Calculated properties

HSE06, corrected for spin-orbit coupling predicts that CsAg5Te3 in No. 136 has a calculated energy gap of 0.57 eV. Experimentally, BaPd(IO3)4 (P1) has a band gap of 1.97 eV (UV-vis diffuse reflectance). HISS gives BaPd(IO3)4 in P1 (on the r2SCAN structure) a calculated energy gap of 4.87 eV. B3LYP gives CsSbS2 in P21/c (remark: it relaxed far from the starting structure) a calculated energy gap of 3.13 eV. Measurements on ZnIn2Te4 (I-4) find a band gap of 1.4 eV (roughly, a direct gap, at an unstated temperature, by optical absorption). r2SCAN+D4 predicts that defect chalcopyrite zinc indium telluride has a calculated energy gap of 1.39 eV. Measurements on S (orthorhombic, Fddd) find a band gap of 2.6 eV. HSEsol gives rhombohedral S in R-3 a calculated energy gap of 3.24 eV. Measurements on CsBi4Te6 (C2/m) find a band gap of 0.08 eV (approximate). B3LYP predicts that cesium bismuth telluride (CsBi4Te6) in No. 12 (on the r2SCAN+rVV10 structure) (remark: it relaxed far from the starting structure) has a calculated energy gap of 1.08 eV. Measurements on As2O3 (P21/c) find a band gap of 4.0 eV (monoclinic). LC-ωPBE gives claudetite (As2O3) in P21/c (on the r2SCAN+rVV10 structure) a calculated energy gap of 10.26 eV. When SrS (Fm-3m) is measured, the band gap is 4.1 eV. TASK gives rock-salt SrS in Fm-3m (on the r2SCAN+rVV10 structure) a calculated energy gap of 3.96 eV. Experimentally, K3Ta2AsS11 (Cc) has an optical gap of 2.21 eV (powder, electronic absorption spectroscopy). r2SCAN0 gives K3Ta2AsS11 in No. 9 a calculated energy gap of 3.70 eV. As measured, Pb2Nb2O3(SeO3)4 (monoclinic) has a band gap of 3.15 eV. RPBE predicts that Pb2Nb2O3(SeO3)4 in No. 15 has a calculated energy gap of 3.01 eV. When YbVO4 (I41/amd) is measured, the optical gap is 3.79 eV (at an unstated temperature, by optical absorption, on a single crystal). DFT-PBE gives zircon-type ytterbium orthovanadate a calculated energy gap of 0.00 eV. As measured, Tl2S (R3) has a band gap of 1.12 eV (anti-CdI2-type superstructure, optical absorption). LAK gives thallium(I) sulfide (Tl2S) in No. 146 (on the r2SCAN+rVV10 structure) a calculated energy gap of 1.40 eV. rVV10 gives body-centered cubic silver phosphate a calculated energy gap of 0.00 eV. Measurements on Er2S3 (P21/m) find a band gap of 2.58 eV (monoclinic, single crystal). B3LYP gives D-type erbium(III) sulfide (remark: 4f levels left out) a calculated energy gap of 2.89 eV. Measurements on MnI2 (P-3m1) find a band gap of 4.4 eV (film, 1 layer, scanning tunnelling microscopy and spectroscopy). PBE+U gives CdI2-type manganese(II) iodide a calculated energy gap of 2.89 eV. G0W0 from HSE06 with spin-orbit coupling predicts that ilmenite iron(II) titanate in No. 148 (on the r2SCAN+U structure) has a calculated energy gap of 2.49 eV. Experimentally, Cu2ZnGeSe4 (I-4) has a band gap of 1.38 eV (powder, diffuse reflectance). mBJ predicts that Cu2ZnGeSe4 in I-4 (on the r2SCAN structure) has a calculated energy gap of 0.68 eV. HSEsol gives FeV2O4 in Fd-3m a calculated energy gap of 1.87 eV. As measured, BaS (Fm-3m) has a band gap of 4.0 eV. r2SCAN+D3 predicts that NaCl-type barium sulfide has a calculated energy gap of 2.56 eV. Experiment gives Rb3Sb2Br9 (P-3m1) an optical gap of 2.48 eV. r2SCAN0 gives Rb3Sb2Br9 in P-3m1 (on the r2SCAN+rVV10 structure) a calculated energy gap of 3.09 eV. HSE06+D3 gives CaGa2O4 in Pna21 a calculated energy gap of 4.96 eV. G0W0 from r2SCAN, plus r2SCAN's shift by spin-orbit coupling predicts that Bi2CdS4 in No. 12 (on the r2SCAN+rVV10 structure) has a calculated energy gap of 1.56 eV. DFT-HSE06 predicts that spinel CdIn2O4 in Fd-3m (on the r2SCAN structure) has a calculated energy gap of 2.53 eV. When CsInTe2 (I4/mcm) is measured, the band gap is 2.16 eV. r2SCANh predicts that CsInTe2 in No. 15 has a calculated energy gap of 2.41 eV. revPBE+D3 predicts that cubanite (CuFe2S3) in No. 62 (remark: D3 may have made this false; it relaxed far from the starting structure) has a calculated energy gap of 0.00 eV. When CrSb2 (Pnnm) is measured, the band gap is 0.07 eV (marcasite). HISS predicts that CrSb2 in Pnnm (on the r2SCAN structure) has a calculated energy gap of 0.00 eV. When KNb3O8 (Cmcm) is measured, the band gap is 3.7 eV (powder). r2SCANh gives KNb3O8 in Cmcm a calculated energy gap of 3.98 eV. DFT-HSE06 gives BaHo2ZnO5 in No. 62 (remark: 4f levels left out) a calculated energy gap of 4.70 eV. When SbSBr (Pnma) is measured, the band gap is 2.2 eV (single crystal, photoconductivity spectrum). HSE06+D3 gives antimony sulfobromide (SbSBr) in No. 62 a calculated energy gap of 2.33 eV. Experimentally, Sm2Mn3Sb4S12 (C2/m) has an optical gap of 1.5 eV. PBEsol with its own U and V predicts that Sm2Mn3Sb4S12 in C2/m (on the r2SCAN structure) (remark: 4f levels left out) has a calculated energy gap of 1.11 eV. PBE0 gives silver pyrovanadate (Ag4V2O7) in No. 61 (on the r2SCAN structure) a calculated energy gap of 3.48 eV. vdW-DF-cx gives cubic sodium tungstate a calculated energy gap of 5.10 eV.